Computed values

r2SCAN+rVV10 gives the (10-10) surface plane of strontium nickel silicide SrNiSi2 (R-3m, No. 166) (6.7 Å film) a surface energy γ of 1.5 J/m^2.
PBEsol gives intermetallic Ag4CuPd5 (Amm2, No. 38) a volume of 15 Å3/atom.
LDA gives the (11-20) surface plane of molybdenum arsenide MoAs (P-6m2, No. 187) (10.0 Å film) a work function φ of 4.9 eV.
r2SCAN gives neutral antisite Zr on the Pb sublattice (Zr_Pb) in zirconium lead selenide Zr5Pb3Se (P6_3/mcm, No. 193) (36-atom cell) an electronic density of states near the Fermi level (within about 0.4 eV) of 0.535 states/eV per atom.
MACE-MPA-0 (machine-learned potential) predicts that Li2MnBr2Cl2 (Pmm2) has a volume of 23 Å3/atom.
r2SCAN predicts that a neutral vacant Hf site (Vac_Hf) in Hf2Zr2C3O (R-3m, No. 166) (32-atom cell) has an electronic density of states near the Fermi level (within about 0.4 eV) of 0.165 states/eV per atom.
r2SCAN gives Fe substituting for Al (site 2 of 3) in WAl5 (P6322) (1 in 40) (remark: doubtful) an energy of substitution of 0.7 eV.
HSE06 predicts that a Se dopant on a Sb site (Se_Sb) in Ge2SbS3 (P-1, No. 2) (1 in 6) (remark: doubtful: it includes the strain energy of another functional's geometry) has an energy of substitution of 0.7 eV.
LDA predicts that a sheet of Sb6Se4Te5 (C2/m) (2 layers) has an EA of 4.7 eV.
r2SCAN+D3(BJ) gives an Au dopant on a Pt site (Au_Pt) in intermetallic Ca2RhPt3 (R-3m, No. 166) (1 in 12) an electronic density of states near the Fermi level (within about 0.4 eV) of 0.506 states/eV per atom.
r2SCAN predicts that intermetallic MgTaPt2 (P4/mmm, No. 123) has an electronic density of states near the Fermi level (within about 0.2 eV) of 0.349 states/eV per atom and a ⟨vF⟩ of 6.711 10⁵ m/s.
HSE06 predicts that Sr2YSbO6 (R-3) has a calculated largest gap near EF of 5.716 eV and a calculated HOMO-LUMO gap of 5.716 eV.
r2SCAN gives the (11-20) surface of Si3C (P-6m2) (5.1 Å film) (remark: doubtful) an electronic density of states near the Fermi level (within about 0.2 eV) of 0.302 states/eV per atom.
PET-OMat-S (machine-learned potential) predicts that the barium yttrium silver telluride BaYAgTe3 (Cmcm, No. 63) has a volume of 33 Å3/atom. In experiments on it, the volume is 31.42 Å³/atom (diffraction).
HSE06 gives the (001) surface plane of intermetallic Ti2Pd5 (C2/c, No. 15) (7.1 Å film) (remark: doubtful: it includes the strain energy of another functional's geometry) a surface energy γ of 1.7 J/m^2.
PBEsol gives intermetallic Hf3Pd5 (P4/mmm, No. 123) a bulk modulus B of 177 GPa.
WC predicts that the (101) surface of AuGaSe2 (I-42m) (5.1 Å film) has an EA of 3.9 eV.
PBEsol predicts that the (11-20) surface plane of intermetallic TiTa2NbMo4 (R-3m, No. 166) (11.3 Å film) has a work function φ of 4.6 eV.
DD-r2SCANH predicts that wurtzite BeO has a calculated largest gap near EF of 11.51 eV and a calculated HOMO-LUMO gap of 11.51 eV. Measurements on it find a band gap of 10.6 eV (wurtzite).
MACE-MPA-0 (machine-learned potential) gives a Mg dopant on a Cu site (Mg_Cu) (site 2 of 2) in intermetallic Ni2Ag2Cu2Al9 (P3m1, No. 156) (1 in 6) an energy of substitution of 1.5 eV.
r2SCAN predicts that Si substituting for O in magnetite (Fe3O4) (Fd-3m) (6.25% Si) has an a-axis length of 8.444 Å, an average distance from the impurity site to the 4 nearest atoms of 2.253 Å and a volumetric strain based on volume per atom of -0.253 %.
PBEsol+DMFT predicts that a sheet of manganese tantalum fluoride MnTa2F12 (P-1, No. 2) (2 layers) has a largest paramagnetic-state d-shell local moment at long times of 4.908 Bohr magnetons and a largest instantaneous d-shell moment m_inst of 4.918 Bohr magnetons.
r2SCAN+rVV10 predicts that the (001) surface plane of intermetallic CaMg4Pd2 (P4_2/mnm, No. 136) (4.4 Å film) has a surface energy γ of 1.0 J/m^2.
HSE06 gives the (010) surface plane of HfSiC2 (Pmc2_1, No. 26) (18.6 Å film) a surface energy γ of 2.2 J/m^2.